Simulation summary

Na$_2$HgO$_2$ in No. 139 by PBE+D3(BJ) → calculated bandgap energy 1.72 eV
alpha-boron in No. 166 by vdW-DF2 → harmonic mean of the directional hole effective masses 0.301 m_e [experiment: B (β-rhombohedral, R-3m): hole mass 1.8 m_e]
tetragonal perovskite PTO, at 20 GPa by PET-OMAD-S (machine-learned potential) → bulk modulus K 254 GPa [experiment: PbTiO3 (tetragonal perovskite, P4mm) at ambient pressure: bulk modulus 85.7 GPa (X-ray diffraction)]
defect chalcopyrite cadmium gallium telluride in No. 82 by DFT-PBE → average volume per atom 33.5 Å³ per atom [experiment: volume 31.32 Å³/atom (diffraction)]